Calculated properties

* monoclinic Zr2CoGe [P2_1/m, No. 11]: DFT (r2SCAN) unit-cell parameter a 5.421 Å, b 3.752 Å, c 7.492 Å, volumetric mass density 7.335 g/cm³, average nearest-neighbor distance ⟨dNN⟩ 2.554 Å, β (conventional cell) 111.1 degrees
* tetragonal calcium fluoroberyllate [I4_1/a, No. 88]: DFT (r2SCAN) unit-cell parameter a 4.834 Å, c 11.10 Å, volumetric mass density 3.204 g/cm³, average nearest-neighbor distance ⟨dNN⟩ 1.694 Å, shortest bond length from Ca to its first coordination sphere 2.341 Å, largest Ca–ligand distance in the first coordination shell 2.386 Å
* rhombohedral zinc germanium nitride [R-3m, No. 166], -1% isotropic strain within the (10-10) plane: DFT (r2SCAN) unit-cell parameter a 2.962 Å, c 14.94 Å, volumetric mass density 7.343 g/cm³, average nearest-neighbor distance ⟨dNN⟩ 2.061 Å, shortest bond length from Ge to its first coordination sphere 2.016 Å, largest Ge–ligand distance in the first coordination shell 2.041 Å
* rhombohedral HAlO2 [R3m, No. 160]: DFT (r2SCAN) unit-cell parameter a 2.852 Å, c 13.31 Å, volumetric mass density 3.187 g/cm³, average nearest-neighbor distance ⟨dNN⟩ 1.355 Å; vs expt.: HAlO2 (phase not stated): density 3.01 g/cm³
* monoclinic CaAuInGa [C2/m, No. 12], P = 3 GPa: DFT (r2SCAN) unit-cell parameter a 10.39 Å, b 4.479 Å, c 7.132 Å, volumetric mass density 8.438 g/cm³, average nearest-neighbor distance ⟨dNN⟩ 2.777 Å, shortest bond length from Ga to its first coordination sphere 2.634 Å
* tetragonal Ba3In2O5Se [P4/mmm, No. 123]: DFT (r2SCAN) unit-cell parameter a 4.224 Å, c 11.70 Å, volumetric mass density 6.369 g/cm³, average nearest-neighbor distance ⟨dNN⟩ 2.421 Å
* monoclinic C3IN [P2_1/m, No. 11], P = 1.5 GPa: HSE06+D3 unit-cell parameter a 5.262 Å, b 6.280 Å, c 5.998 Å, volumetric mass density 2.988 g/cm³, average nearest-neighbor distance ⟨dNN⟩ 1.342 Å, shortest bond length from C to its first coordination sphere 1.159 Å
* tetragonal ordered Mg0.5Cd0.5S [I4_1/amd, No. 141]: DFT (r2SCAN) unit-cell parameter a 5.337 Å, c 10.71 Å, volumetric mass density 4.374 g/cm³, average nearest-neighbor distance ⟨dNN⟩ 2.609 Å
* tetragonal ordered Mg0.25Hg0.25Zn0.5Se [P-4m2, No. 115], -4.5% isotropic strain within the (001) plane: hybrid DFT (HSE06) unit-cell parameter a 3.963 Å, c 12.46 Å, volumetric mass density 5.696 g/cm³, average nearest-neighbor distance ⟨dNN⟩ 2.487 Å, shortest bond length from Mg to its first coordination sphere 2.545 Å, largest Mg–ligand distance in the first coordination shell 2.545 Å
* orthorhombic Cu2CdGeSe2Te2 [Fmm2, No. 42]: DFT (r2SCAN) unit-cell parameter a 8.446 Å, b 8.491 Å, c 11.52 Å, volumetric mass density 5.832 g/cm³, average nearest-neighbor distance ⟨dNN⟩ 2.499 Å, average distance from Se to its 4 nearest neighbors 2.503 Å
* orthorhombic ordered In0.25Ga0.75As0.5Sb0.5 [Amm2, No. 38]: DFT (r2SCAN) unit-cell parameter a 4.258 Å, b 8.489 Å, c 12.06 Å, volumetric mass density 5.465 g/cm³, average nearest-neighbor distance ⟨dNN⟩ 2.556 Å
* rhombohedral RbCd4P2Bi [R-3m, No. 166]: DFT (r2SCAN) unit-cell parameter a 4.499 Å, c 38.66 Å, volumetric mass density 5.925 g/cm³, average nearest-neighbor distance ⟨dNN⟩ 2.763 Å
* rhombohedral Hf2ZrSe6 [R-3, No. 148]: r2SCAN+D3(BJ) unit-cell parameter a 6.516 Å, c 18.59 Å, volumetric mass density 6.719 g/cm³, average nearest-neighbor distance ⟨dNN⟩ 2.670 Å
* trigonal Sn4Ge7Si [P3m1, No. 156], -2% isotropic strain within the (0001) plane: DFT (r2SCAN) unit-cell parameter a 4.103 Å, c 21.12 Å, volumetric mass density 5.455 g/cm³, average nearest-neighbor distance ⟨dNN⟩ 2.528 Å, shortest bond length from Sn to its first coordination sphere 2.571 Å, largest Sn–ligand distance in the first coordination shell 2.726 Å
* CdZn2S3 [I-4m2]: DFT (r2SCAN) unit-cell parameter a 3.902 Å, c 16.84 Å, volumetric mass density 4.396 g/cm³, average nearest-neighbor distance ⟨dNN⟩ 2.374 Å, shortest bond length from Zn to its first coordination sphere 2.343 Å, largest Zn–ligand distance in the first coordination shell 2.350 Å
* hexagonal MnAl5 [P-62m, No. 189], +1% isotropic strain within the (0001) plane: DFT (r2SCAN) unit-cell parameter a 4.704 Å, c 4.464 Å, volumetric mass density 3.685 g/cm³, average nearest-neighbor distance ⟨dNN⟩ 2.633 Å, shortest bond length from Mn to its first coordination sphere 2.678 Å, largest Mn–ligand distance in the first coordination shell 2.716 Å
* Y2ScRh3Ni3In3 [Imm2], -0.5% biaxial strain in the (010) plane: DFT (r2SCAN) unit-cell parameter a 4.590 Å, b 13.94 Å, c 6.348 Å, volumetric mass density 8.600 g/cm³, average nearest-neighbor distance ⟨dNN⟩ 2.732 Å, shortest bond length from Rh to its first coordination sphere 2.691 Å
* rhombohedral ordered Mg0.5Zn0.5S [R3m, No. 160]: DFT (r2SCAN) unit-cell parameter a 3.901 Å, c 19.16 Å, volumetric mass density 3.034 g/cm³, average nearest-neighbor distance ⟨dNN⟩ 2.362 Å, shortest bond length from Mg to its first coordination sphere 2.408 Å, largest Mg–ligand distance in the first coordination shell 2.450 Å
* Ti3AuN [P63/mmc]: DFT (r2SCAN) unit-cell parameter a 5.715 Å, c 4.951 Å, volumetric mass density 8.409 g/cm³, average nearest-neighbor distance ⟨dNN⟩ 2.218 Å
* orthorhombic IrAl5 [Pmmm, No. 47]: DFT (r2SCAN) unit-cell parameter a 2.862 Å, b 3.792 Å, c 8.239 Å, volumetric mass density 6.076 g/cm³, average nearest-neighbor distance ⟨dNN⟩ 2.663 Å, shortest bond length from Ir to its first coordination sphere 2.690 Å
* Na4AgCl5 [R-3m]: DFT (r2SCAN) unit-cell parameter a 3.967 Å, c 48.23 Å, volumetric mass density 2.857 g/cm³, average nearest-neighbor distance ⟨dNN⟩ 2.796 Å
* zinc-blende lead telluride [F-43m, No. 216]: DFT (r2SCAN) unit-cell parameter a 7.284 Å, volumetric mass density 5.753 g/cm³, average nearest-neighbor distance ⟨dNN⟩ 3.154 Å, average distance from Pb to its 4 nearest neighbors 3.154 Å; vs expt.: PbTe (NaCl-type, Fm-3m): density 8.219 g/cm³
* tetragonal diplatinum silicide, uniaxially strained by -1% along [001]: DFT (r2SCAN) unit-cell parameter a 3.955 Å, c 5.900 Å, volumetric mass density 15.05 g/cm³, average nearest-neighbor distance ⟨dNN⟩ 2.467 Å, shortest bond length from Pt to its first coordination sphere 2.467 Å, largest Pt–ligand distance in the first coordination shell 2.950 Å; vs expt.: unstrained Pt2Si (tetragonal, I4/mmm): a = 3.933, c = 5.91 Å; unstrained Pt2Si (α, ZrH2 type, I4/mmm): density 15.196 g/cm³ (at 34 at.% Si, X-ray density)
* o-hafnium oxide [Pca2_1, No. 29], uniaxially strained by -3% along [001]: DFT (r2SCAN) unit-cell parameter a 5.253 Å, b 5.044 Å, c 4.886 Å, volumetric mass density 10.80 g/cm³, average nearest-neighbor distance ⟨dNN⟩ 2.049 Å, shortest bond length from O to its first coordination sphere 2.024 Å; vs expt.: unstrained HfO2 (tetragonal, P42/nmc): density 10 g/cm³ (high-temperature form)
* orthorhombic Ta3WCo2 [Fmm2, No. 42], -0.75% isotropic strain within the (001) plane: DFT (r2SCAN) unit-cell parameter a 4.866 Å, b 8.537 Å, c 8.570 Å, volumetric mass density 15.76 g/cm³, average nearest-neighbor distance ⟨dNN⟩ 2.528 Å, shortest bond length from W to its first coordination sphere 2.571 Å
* tetragonal magnesium sulfide [P4_2/mnm, No. 136], P = 2 GPa: DFT (r2SCAN) unit-cell parameter a 6.695 Å, c 4.054 Å, volumetric mass density 2.061 g/cm³, average nearest-neighbor distance ⟨dNN⟩ 2.400 Å, shortest bond length from S to its first coordination sphere 2.400 Å, largest S–ligand distance in the first coordination shell 2.441 Å; vs expt.: MgS (cubic, Fm-3m) at ambient pressure: density 2.68 g/cm³ (298 K)
* orthorhombic La4NiIn3 [Pmm2, No. 25]: DFT (r2SCAN) unit-cell parameter a 4.617 Å, b 4.731 Å, c 11.12 Å, volumetric mass density 6.555 g/cm³, average nearest-neighbor distance ⟨dNN⟩ 2.933 Å
* tetragonal CoPdCu2N [P4/mmm, No. 123], -4.5% isotropic strain within the (001) plane: DFT (r2SCAN) unit-cell parameter a 3.737 Å, average nearest-neighbor distance ⟨dNN⟩ 2.035 Å, shortest bond length from N to its first coordination sphere 1.868 Å
* monoclinic tungsten diphosphide [C2/m, No. 12], uniaxially strained by +3% along [100]: DFT (r2SCAN) unit-cell parameter a 8.737 Å, b 3.184 Å, c 7.460 Å, volumetric mass density 9.086 g/cm³, average nearest-neighbor distance ⟨dNN⟩ 2.410 Å, shortest bond length from P to its first coordination sphere 2.223 Å; vs expt.: WP2 (alpha, monoclinic OsGe2-type, C2/m): a = 8.49, b = 3.162, c = 7.456 Å (single crystal, single-crystal X-ray diffraction, on the paper's own axes); unstrained WP2 (α, C2/m): density 9.3 g/cm³
* Sc2RuNi [P4/mmm], at 10 GPa: DFT (r2SCAN) unit-cell parameter a 3.134 Å, c 6.084 Å, volumetric mass density 6.940 g/cm³, average nearest-neighbor distance ⟨dNN⟩ 2.687 Å, shortest bond length from Ni to its first coordination sphere 2.686 Å, largest Ni–ligand distance in the first coordination shell 2.686 Å
* KTlAu2Te2 [C2/m]: DFT (r2SCAN) unit-cell parameter a 8.133 Å, b 4.713 Å, c 9.661 Å, volumetric mass density 8.006 g/cm³, average nearest-neighbor distance ⟨dNN⟩ 3.009 Å, average distance from K to its 12 nearest neighbors 3.673 Å
* tetragonal AgCuZn2 [I-4m2, No. 119]: DFT (r2SCAN) unit-cell parameter a 3.729 Å, c 8.083 Å, volumetric mass density 8.927 g/cm³, average nearest-neighbor distance ⟨dNN⟩ 2.637 Å